Calculated properties

According to r2SCAN, anti-NiAs-type NbN has a lattice constant a of 2.969 Å and a lattice constant c of 5.582 Å. As measured, it has a = 2.968, c = 5.535 Å (δ', anti-NiAs type, nominal formula, NbNx). According to LDA, the (101) surface of rutile GeO2 [P42/mnm] (9.7 Å film) (remark: doubtful: it includes the strain energy of another functional's geometry) has a surface energy of 1.90 J/m2. At the SevenNet-l3i5+D3(BJ) (machine-learned potential) level, Al2PO5 [P-1] shows a bulk modulus of 110 GPa. According to PW91, the (010) M'-type TaYO$_{4}$ surface (10.8 Å thick film) has a calculated band gap of 4.09 eV. Experimentally, bulk TaYO4 (P2/c) has a band gap of 5.1 eV (powder, absorption edge and luminescence excitation). According to LDA, the (100) pyrite PdSe$_{2}$ surface (9.3 Å thick film) (remark: doubtful: it includes the strain energy of another functional's geometry) has a surface energy of 0.50 J/m2. According to PET-MAD-S 1.6 (machine-learned potential), a neutral H interstitial in InBP2 [R3m] (28-atom cell, from the pure elements) has a defect formation energy of 0.17 eV. According to PBEsol, B1 TaC has a lattice constant a of 4.443 Å. In experiments on it, a = 4.453 Å (B1 (NaCl type)). According to PBEsol, the (010) orthorhombic CdMg$_{4}$O$_{5}$ surface [Immm] (6.5 Å thick film) has an ionization energy of 5.04 eV.